| formula | symmetry | case | experiment | method | remark | result |
|---|---|---|---|---|---|---|
| SrZnSi | P6_3/mmc, no. 194 | - | - | r2SCAN + spin-orbit coupling | The undoped crystal's own electrons and holes change the coefficient by 10 μV/K or more up to 10²⁰ per cm³ at 300 K, up to 10²⁰ at 600 K and up to 10²¹ at 900 K, and the second set's often at heavier doping and lower temperature too. Those values, of which some even have their sign reversed, hang on the overlap, and on giving electrons and holes the same relaxation time. r2SCAN can close a real gap. HSE06 gives these bands no gap | intrinsic conductivity per unit relaxation time (σ/τ) at room temperature 64 ×10¹⁸ per Ω m s; intrinsic conductivity per unit relaxation time (σ/τ) at T = 600 K 66 ×10¹⁸ per Ω m s; intrinsic conductivity per unit relaxation time (σ/τ) at T = 900 K 70 ×10¹⁸ per Ω m s |
| SrGa2B2O7 | Cmcm, no. 63 | conduction-band electrons | - | HSE06 + spin-orbit coupling | - | S at carrier concentration 1e+18 cm⁻³ and T = 900 K -528 uV/K; S at carrier concentration 1e+19 cm⁻³ and T = 900 K -331 uV/K; S at carrier concentration 1e+20 cm⁻³ and T = 900 K -150 uV/K |
| BaSrV4N8 | P-31m | at 600 K | - | r²SCAN | - | lattice thermal conductivity along the a axis within a single 100 nm grain 3.1 W/(m·K); phonon thermal conductivity in the b direction inside one 100 nm grain 3.1 W/(m·K); κL along c in a single 100 nm grain 1.2 W/(m·K) |
| tricalcium uranate | R-3, no. 148 | - | - | r²SCAN | - | mean onsite force constant of the calcium atoms 141 N/m; mean onsite force constant of the uranium atoms 684 N/m; mean onsite force constant of the oxygen atoms 158 N/m |
| copper cadmium germanium sulfide | I-42m, no. 121 | - | Cu2CdGeS4 (orthorhombic, Pmn21): density = 4.6067 g/cm³ (from X-ray cell) | r²SCAN | - | energy above the ground-state hull 0.0 meV per atom; atomisation energy per atom 3.59 eV per atom; density ρ 4.62 g cm⁻³ |
| Bi3O5 | P-1 | - | - | r²SCAN | - | energy above the ground-state hull 64 meV per atom; atomisation energy per atom 3.79 eV per atom; density ρ 8.77 g cm⁻³; ΔHf (incl. SOC) -0.985 eV per atom |
| LuInO3 | P6_3cm, no. 185 | - | - | r²SCAN | - | E_f -2.82 eV per atom |
| Ti2Pt2GaSb | I-42d, no. 122 | - | - | r2SCAN + spin-orbit coupling | The undoped crystal's own electrons and holes change the coefficient by 10 μV/K or more up to 10¹⁸ per cm³ at 600 K and up to 10¹⁹ at 900 K, and the second set's often at heavier doping and lower temperature too. Those values hang on the gap, and on giving electrons and holes the same relaxation time. HSE06 gives these bands a gap of 1.34 eV | intrinsic carrier density at 600 K 9.1e+16 cm^-3; intrinsic carrier density at 900 K 3.1e+18 cm^-3 |
| Cs3AlGe2O7 | C2/c | holes | - | r2SCAN + spin-orbit coupling | The holes are so heavy that they may hop rather than move in bands, which the calculation assumes | S at carrier concentration 1e+18 cm⁻³ and T = 900 K 851 uV/K; S at carrier concentration 1e+19 cm⁻³ and T = 900 K 653 uV/K; S at carrier concentration 1e+20 cm⁻³ and T = 900 K 455 uV/K; S at carrier concentration 1e+21 cm⁻³ and T = 900 K 256 uV/K |
| Ta3O6N | Cm, no. 8 | - | - | r²SCAN | signs depend on the cell's orientation | SHG coefficient d31 2.55 pm/V; SHG coefficient d33 -2.41 pm/V; SHG coefficient d13 -1.35 pm/V; SHG coefficient d11 -0.62 pm/V; SHG coefficient d32 -0.06 pm/V; SHG coefficient d12 -0.03 pm/V |
| BaMn2FeSi2O9 | C2 | - | - | r2SCAN+U | - | barium phonon band centre 106 cm⁻¹; manganese phonon band centre 208 cm⁻¹; iron phonon band centre 272 cm⁻¹; silicon phonon band centre 594 cm⁻¹; oxygen phonon band centre 464 cm⁻¹ |
| tetragonal lanthanum oxyfluoride | - | calculated at 600 K | - | r²SCAN | - | cutoff frequency for 50% of the phonon heat transport 81 cm⁻¹; cutoff frequency for 90% of the phonon heat transport 333 cm⁻¹ |
| Y2SnTe4 | C2/m, no. 12 | - | - | r2SCAN+rVV10 | - | vibrational Helmholtz free energy at 50 K 17 meV per atom; vibrational Helmholtz free energy at 100 K 9 meV per atom; vibrational Helmholtz free energy at 200 K -21 meV per atom; vibrational Helmholtz free energy at 298 K -63 meV per atom; vibrational Helmholtz free energy at 600 K -237 meV per atom; vibrational Helmholtz free energy at 1000 K -528 meV per atom |
| PbSb2O6-type strontium metaantimonate | - | - | - | r²SCAN | - | root-mean-square displacement of Sr along one axis at 298 K 0.087 Å; root-mean-square displacement of Sb along one axis at 298 K 0.066 Å; root-mean-square displacement of O along one axis at 298 K 0.087 Å |
| barium dititanate | C2, no. 5 | - | - | r²SCAN | - | peak center of the strongest Raman line 566 cm⁻¹; area % of the strongest Raman peak 8; scattering efficiency of the most intense Raman band 340 ×10⁻⁹ per cm per sr; total Raman efficiency S_tot 4100 ×10⁻⁹ per cm per sr; average electronic dielectric constant 4.89 |
| defect chalcopyrite HgAl2Se4 | I-4, no. 82 | calculated at 600 K | - | r²SCAN | - | phonon thermal conductivity (κph) 0.97 W/(m·K); κL (isotopically pure) 0.97 W/(m·K); κL at 100 nm grain size 0.66 W/(m·K); phononic thermal diffusivity 0.63 mm²/s; constant-volume volumetric heat capacity ρc_v 1.55 MJ/(m³ K); anharmonic linewidth/frequency (heat-capacity-weighted, %) 4.7 |
| K6HgSe4 | P6_3mc, no. 186 | - | - | r2SCAN+rVV10 and r2SCAN | - | band center of the strongest IR absorption 126 cm⁻¹; IR intensity of the most intense mode 312 km/mol; total infrared intensity 1203 km/mol; highest infrared-active longitudinal optical mode frequency 190 cm⁻¹ |
| Ca2MgSi2O7 | P21/c | - | - | r²SCAN | - | band center of the strongest IR absorption 922 cm⁻¹; IR intensity of the most intense mode 619 km/mol; total infrared intensity 7506 km/mol; highest infrared-active longitudinal optical mode frequency 1064 cm⁻¹ |
| β-gold monoselenide | - | - | formation enthalpy = -7.95 kJ/mol (powder, 298.15 K, Knudsen effusion vapour pressure) | r2SCAN+rVV10 | - | E_f -0.09 eV per atom |
| RbOH·H2O | Cmc2_1, no. 36 | - | - | r²SCAN | - | maximum effective transverse piezoelectric coefficient e31,f 0.23 C m⁻²; max. energy harvesting FoM 1.2 GPa |
| Cs2MnP2Se6 | P2_1/c, no. 14 | - | - | r2SCAN+rVV10 and PBEsol+U | - | static relative permittivity 8.8 |
| AgMg2InSe4 | Cm, no. 8 | - | - | r2SCAN+rVV10 and r2SCAN | - | elastic stiffness C44 13.1 GPa; elastic stiffness C55 15.5 GPa; elastic stiffness C66 11.8 GPa; elastic stiffness C15 5.5 GPa; elastic stiffness C25 -0.3 GPa; elastic stiffness C35 1.0 GPa |
| zinc tin arsenide | R3m, no. 160 | calculated at 600 K | - | r2SCAN+rVV10 | - | phonon thermal conductivity (κph) 6.6 W/(m·K); κL (isotopically pure) 6.7 W/(m·K); κL at 100 nm grain size 3.7 W/(m·K); phononic thermal diffusivity 4.0 mm²/s; constant-volume volumetric heat capacity ρc_v 1.64 MJ/(m³ K); anharmonic linewidth/frequency (heat-capacity-weighted, %) 2.7 |
| Na2Al(OH)4Cl | P4/nmm, no. 129 | conduction-band electrons | - | r2SCAN + spin-orbit coupling | - | peak thermoelectric power factor per relaxation time at room temperature 2.8 ×10¹⁰ W/(m K² s); peak thermoelectric power factor per relaxation time at 600 K 7.9 ×10¹⁰ W/(m K² s); peak thermoelectric power factor per relaxation time at 900 K 14 ×10¹⁰ W/(m K² s) |
| ilmenite-type TiSnO3 | R-3, no. 148 | calculated at 600 K | - | r2SCAN+rVV10 | - | phonon thermal conductivity (κph) 4.9 W/(m·K); κL (isotopically pure) 4.9 W/(m·K); κL at 100 nm grain size 3.1 W/(m·K); phononic thermal diffusivity 1.9 mm²/s; constant-volume volumetric heat capacity ρc_v 2.54 MJ/(m³ K); anharmonic linewidth/frequency (heat-capacity-weighted, %) 7.4 |
| Ca2BiVO6 | Cmc2_1, no. 36 | - | - | r²SCAN | - | mean atomic volume 14.7 A^3/atom |
| Sr4GaTaO8 | Cmmm, no. 65 | p-type transport | - | HSE06 + spin-orbit coupling | - | S at carrier concentration 1e+18 cm⁻³ and T = 300 K 642 uV/K; S at carrier concentration 1e+19 cm⁻³ and T = 300 K 444 uV/K; S at carrier concentration 1e+20 cm⁻³ and T = 300 K 252 uV/K; S at carrier concentration 1e+21 cm⁻³ and T = 300 K 95 uV/K |
| SbSeI | Pnma | - | - | r2SCAN+rVV10 | - | cv at 298 K 0.222 J/g·K |
| CoPdF6 | R-3, no. 148 | - | - | r2SCAN+U | - | net spin moment 0.38 μB per atom |
| Cd8Te7Se | F-43m | - | - | r2SCAN+rVV10 and r2SCAN | - | piezoelectric stress coefficient e33 maximized over crystal orientation 0.12 C m⁻²; largest longitudinal piezoelectric charge coefficient 3.0 pC/N; largest shear component of the piezoelectric strain tensor 5.1 pC/N; abs(dh) 0.0 pC/N; maximum longitudinal piezoelectric voltage coefficient g33* 31.8 mV m/N; (k_t²)_max 0.2 % |
| KGd(CO3)2 | C2/c, no. 15 | - | - | HSE06 | - | electronic dielectric constant 2.63; refractive index (RI) 1.62; Δn 0.124; sub-bandgap reflectance 0.056; electronic polarizability volume 11.2 Å³ per formula unit |
| orthorhombic BaNi2P4 | - | - | - | r2SCAN + spin-orbit coupling | The undoped crystal's own electrons and holes change the coefficient by 10 μV/K or more up to 10²¹ per cm³ at 300 K, up to 10²¹ at 600 K and up to 10²¹ at 900 K, and the second set's often at heavier doping and lower temperature too. Those values hang on the overlap, and on giving electrons and holes the same relaxation time. r2SCAN can close a real gap. HSE06 gives these bands no gap | intrinsic Seebeck coefficient along the a axis at room temperature 3 uV/K; intrinsic Seebeck coefficient along the a axis at 600 K 7 uV/K; intrinsic Seebeck coefficient along the a axis at 900 K 11 uV/K; thermoelectric power of the undoped crystal parallel to the b axis at room temperature 5 uV/K; thermoelectric power of the undoped crystal parallel to the b axis at 600 K 9 uV/K; thermoelectric power of the undoped crystal parallel to the b axis at 900 K 13 uV/K |